First-principles data

1. alpha-quartz SiO2 (P3221), (0001) surface, 5.4 Å film: HSE06@PBE computed bandgap 5.32 eV [expt.: bulk SiO2 (quartz, P3121): band gap = 9.0 eV (approximate)]
2. Na3AsS4 (P-421c): PBE+D3 direction-averaged hole mass mh (harmonic mean) 0.967 m0
3. VPtNi (Imm2): DFT (PBE) heat of formation -0.44 eV per atom
4. CdI2-type SnSe2, sheet, 2L: PBE+D3(BJ) computed minimum vertical band gap 0.925 eV [expt.: bulk SnSe2 (CdI2 type, P-3m1): smallest direct gap = 1.97 eV (single crystal, 77 K, allowed direct transitions, optical absorption edge)]
5. Ga2PAs (C2/m), (001) facet, 13.6 Å thick film: PBEsol+D3+SOC computed bandgap 0.00 eV [expt.: bulk GaP0.5As0.5 (alloy, F-43m): band gap = 2.05 eV]
6. TaNb2C3 (I4/mmm), (001) facet, 20.0 Å thick film: PET-OMat-S (machine-learned potential) γ_surf 1.22 J/m²
7. AlIn3Se4 (P1), sheet, 2L: DFT-LDA (remark: doubtful) CBM depth below vacuum 4.08 eV
8. M'-YTaO4 (P2/c), (010) surface, 10.8 Å film: DFT (PBE) computed bandgap 4.12 eV [expt.: YTaO4 (P2/c): optical gap = 5.1 eV (at an unstated temperature, from absorption and luminescence, on a powder)]
9. Sc2GaN3 (P-3m1), In_Sc, 1-in-8 replacement: MACE-MPA-0 (machine-learned potential) substitution energy 4.56 eV
10. Ba2ZrSnO6 (Fm-3m), Zr_Ba^0, 40-atom simulation cell, with respect to the elemental phases: DFT-LDA (remark: doubtful: it includes the strain energy of another functional's geometry) defect formation enthalpy ΔHf 4.60 eV
11. NaKCl2 (R-3m), (11-20) facet, 4.3 Å thick film: revPBE ionization energy 6.04 eV
12. MgHfZrO5 (Amm2): MACE-MPA-0 (machine-learned potential) cell volume per atom 13.8 A^3/atom
13. Co2B (I4/mcm), (101) facet, 4.8 Å thick film: optB88-vdW work function φ 4.82 eV
14. MnFeNi (Pmmm), (110) facet, 4.0 Å thick film: DFT (PBEsol) (remark: doubtful) work function φ 4.85 eV
15. HfTaC2 (P4/mmm): DFT (PBEsol) density of states N(E) averaged over approximately EF ± 0.2 eV 0.268 states/eV per atom, mean Fermi velocity ⟨vF⟩ 7.915 10⁵ m/s, Voigt–Reuss–Hill shear modulus 222.7 GPa, Young's modulus E in the Hill approximation 535.9 GPa, elastic stiffness constant C11 578.6 GPa, elastic stiffness constant C12 200.9 GPa [expt.: HfTaC2 (alloy, Fm-3m): Young's modulus = 523.8 GPa]
16. AlAs: GW (G₀W₀@PBE) computed bandgap 1.94 eV [expt.: band gap = 2.15 eV (300 K)]
17. TaWS3Se (P3m1): PBE+D3(BJ) unit cell dimension a 3.260 Å, unit cell dimension c 12.18 Å
18. Sb2Se3 (Pnma): DFT-LDA cell volume per atom 26.1 A^3/atom [expt.: volume = 26.92 Å³/atom (diffraction)]
19. Cu3AsSe4 (I-42m), Mn substituting for Cu (site 1 of 2), 1 in 12: LAK (remark: doubtful: it includes the strain energy of another functional's geometry) substitution energy -0.50 eV
20. ZrMoTeO8 (P3m1), sheet, 2 layers: PBE+D3(BJ) (remark: doubtful) ionization energy 9.05 eV
21. defect chalcopyrite CdGa2Se4: r2SCAN+D4 computed widest gap in the density of states around EF 1.953 eV, computed energy separation between the highest filled and lowest empty states 1.953 eV [expt.: band gap = 2.43 eV (single crystal, photoelectric measurements)]
22. Sn2SiGe3 (Cm): PET-OMAD-S (machine-learned potential) bulk elastic modulus 57 GPa
23. KFeCl3 (Pnma), (001) surface, 7.1 Å film: DFT (PBEsol) largest on-site spin moment 3.397 Bohr magnetons
24. GaAlNP (P3m1), (11-20) facet, 3.5 Å thick film: DFT (PBEsol) ionization energy 5.59 eV